Simulation summary

crystal & space group & system & functional & remark & result & lab value \\
\hline
Rb-Li-Bi compound RbLi2Bi & R-3m, rhombohedral & - & GGA-PBEsol & - & ρ 4.156 g/cm3; mean nearest-neighbour distance 2.968 angstrom; lattice constant a 4.849 angstrom; ⟨d⟩ from the Bi site to its 6 NNs 2.824 angstrom & - \\
MnGa2Se4 & I-4 & -2.4% biaxial strain in the (001) plane & HSE & - & theoretical band gap 2.38 eV & unstrained MnGa2Se4 (I-4): band gap 2.5 eV (single crystal, 298 K, optical absorption edge) \\
Ta3Mn & Cmmm & - & r²SCAN & - & ρ 15.30 g/cm3; mean nearest-neighbour distance 2.595 angstrom; lattice constant a 3.241 angstrom; b-axis lattice constant 4.655 angstrom; cell parameter along the c axis 8.604 angstrom; mean first-shell distance at the Ta site 2.930 angstrom & - \\
LiNbF6 & Fm-3m & - & SCAN+rVV10 & doubtful & average electron effective mass 5.16 m0 & - \\
HgCd4STe4 & R3m & - & HSE & - & formation energy from the elements -0.54 eV/atom & - \\
lutetium gold telluride (LuAuTe2) & R-3m, rhombohedral & - & PET-OMat-S (machine-learned potential) & - & volume 36.5 Å³ per atom & - \\
strontium thorium bromide (SrThBr6) & R-3, rhombohedral & -1% biaxial strain in the (0001) plane & B1WC & - & theoretical band gap 5.42 eV & - \\
In-Ti-Zn-Ga compound InTiZnGa & Pmmm, orthorhombic & - & vdW-DF-cx & - & volume 16.6 Å³ per atom & - \\
rutile germanium dioxide & P42/mnm, tetragonal & +3% shear strain between [001] and [110] & SevenNet-l3i5+D3(BJ) (machine-learned potential) & - & lowest Γ-point phonon frequency excluding acoustic modes (imaginary reported as negative) 146.3 1/cm & - \\
Ta-V compound Ta5V2 & R-3m, rhombohedral & - & r²SCAN & - & ρ 14.28 g/cm3; mean nearest-neighbour distance 2.718 angstrom; lattice constant a 4.560 angstrom; cell parameter along the c axis 19.50 angstrom; ⟨d⟩ from the V site to its 8 NNs 2.762 angstrom & - \\
HfAuCu4 & F-43m & +2% biaxial strain in the (001) plane, other dimensions held & optB88-vdW & - & density of electronic states g(E) within roughly 0.2 eV on either side of the Fermi level 0.507 states/eV per atom & - \\
vanadium sulfide (V2S) & P4/nmm, tetragonal & - & r2SCAN+D3(BJ) & - & volume 13.8 Å³ per atom & - \\